Crystal	Space group	Case	Functional	Remark	Result	observed
(101̄0)-oriented Al₃RuSc₂ surface	P6₃/mmc	4.6 Å film	MACE-MPA-0 (machine-learned potential)	-	surface energy 1.36 J/m²	-
AuGaZr₄	P4/mcc	neutral Zr_Au center, 24-atom cell, from the pure elements	LDA	doubtful: it includes the strain energy of another functional's geometry	formation energy 1.27 eV	-
HgGeSe	Pmn21	(100) surface, 11.6 Å film	PBEsol+D3(BJ)	-	electron affinity 4.43 eV	-
chalcopyrite CuInS2	I-42d	-	r²SCAN	-	formation energy -0.66 eV per atom	formation enthalpy -221.7 kJ/mol
Ni₂Si₃Ti	I4/mmm	-	PBEsol	-	formation energy -0.61 eV per atom	-
AuPt₅	P4/mmm	Ga_Pt center (site 3 of 3), 1 in 20	r²SCAN	-	substitution energy -1.83 eV	-
Sc4CdZnO8	F-43m	neutral Cd-on-Sc antisite, 28-atom cell, from the pure elements	TM	doubtful: it includes the strain energy of another functional's geometry	formation energy 7.93 eV	-
(010)-oriented ordered Mg₀.₅Zn₀.₅S surface	Pnma	3.7 Å film	PBEsol	doubtful: the cells may differ in a second way, such as a distortion that only some of them made, so their differences needn't come from the stated change	surface energy 0.46 J/m²	-
Y2Ir4GeSi3	P-4m2	-	r²SCAN	-	lattice constant a 4.138 Å; lattice constant c 9.830 Å	-
Pt₃SSe₄Te	P3m1	-	OFR2	-	density of states within about 0.4 eV of the Fermi level 0.253 states/eV per atom	-
Ruddlesden–Popper Cr₃O₁₀Sr₄	-	N_O center (site 2 of 4), 10% N	r²SCAN+rVV10	not the ground state	density of states within about 0.4 eV of the Fermi level 0.314 states/eV per atom; spin polarisation near the Fermi level 99.89 %; net spin moment of the cell 5 μB; largest spin moment on one atom 1.963 μB	-
Ba₃Fe₂O₉Sc	P3̄m1	neutral v_Fe center, 30-atom cell	PBEsol+DMFT	-	largest lasting moment of a d shell in the paramagnet 2.928 μB; largest instantaneous moment of a d shell 3.183 μB	-
(100)-oriented MoSiTa surface	Pnma	10.2 Å film	LDA	-	work function 3.87 eV	-
Ca4AuAg2	R-3m	neutral C interstitial, 28-atom cell, from the pure elements	vdW-DF3-opt2	doubtful: it includes the strain energy of another functional's geometry	formation energy 1.85 eV	-
Hf4Fe2PdPtSb4	I-4	-	HSE06	-	density 11.40 g/cm³; mean distance to the nearest neighbour 2.637 Å; lattice constant a 6.194 Å; lattice constant c 12.25 Å; mean distance from Pt to its 8 nearest neighbours 2.730 Å; mean distance from Pd to its 8 nearest neighbours 2.722 Å	-
Hf2TlC	P63/mmc	(10-10) surface, 11.5 Å film	PBEsol	-	surface energy 2.48 J/m²	-
MgHgS2	R-3m	(11-20) surface, 7.9 Å film	r²SCAN+D3(BJ)	-	calculated band gap 2.50 eV	-
(100)-oriented CrFe₅Ni₆ surface	C2/m	18.2 Å film	BEEF-vdW	doubtful	work function 5.15 eV	-
CaCuMg	P31m	Fe_Cu center (next to 3 Ca and 6 Mg), 1 in 18	r²SCAN	-	lattice constant a 7.484 Å; lattice constant c 4.219 Å; mean distance from the doped site to its 9 nearest neighbours 2.898 Å; change in volume per atom 0.274 %	-
(110)-oriented Cu₅La₄Y surface	P4/mmm	5.0 Å film	r²SCAN	-	work function 2.73 eV	-
AsBaGaRh₂	I4mm	-	HSE06	-	density of states within about 0.4 eV of the Fermi level 0.230 states/eV per atom	-
(112̄0)-oriented BiIr₂O₆ surface	P3̄1m	5.3 Å film	HISS	not the ground state; doubtful: it includes the strain energy of another functional's geometry	surface energy 1.12 J/m²	-
BiSbSeTe2	R-3m	sheet, 3 layers	r²SCAN+D4	-	mean electron effective mass 0.10 electron masses	-
ordered Zn₀.₅Cd₀.₂₅Hg₀.₂₅As₂	C222	-	r²SCAN	-	volume 23.5 Å³ per atom	-
As₄MoNb₂Ta	P1	-	r²SCAN	-	density 9.231 g/cm³; mean distance to the nearest neighbour 2.592 Å; lattice constant a 4.857 Å; lattice constant b 4.858 Å; lattice constant c 6.300 Å; mean distance from Mo to its 6 nearest neighbours 2.598 Å	-
Pt3Cu4	I4/mmm	(100) surface, 6.8 Å film	r²SCAN	-	surface energy 1.90 J/m²	-
(001)-oriented Fe₆NiPt₅ surface	Immm	5.6 Å film	r²SCAN	-	density of states within about 0.2 eV of the Fermi level 0.866 states/eV per atom; spin polarisation near the Fermi level -61.80 %; largest spin moment on one atom 3.417 μB	-
Co₈TaTi₃	P4̄m2	-	PBEsol+DMFT	-	largest lasting moment of a d shell in the paramagnet 0.225 μB; largest instantaneous moment of a d shell 1.634 μB	-
La2ScInO6	P21/c	(010) surface, 8.5 Å film	HSE06	-	calculated band gap 4.06 eV	-
CaS₂Zn	Pmmn	-	r²SCAN+rVV10	-	mean electron effective mass 0.48 electron masses	-
Sr2Ag2Ge	C2/c	-	PET-OMat-S (machine-learned potential)	-	volume 26.7 Å³ per atom	-
CHfSZr	P6₃mc	-	r²SCAN	-	lattice constant a 3.403 Å; lattice constant c 12.12 Å	-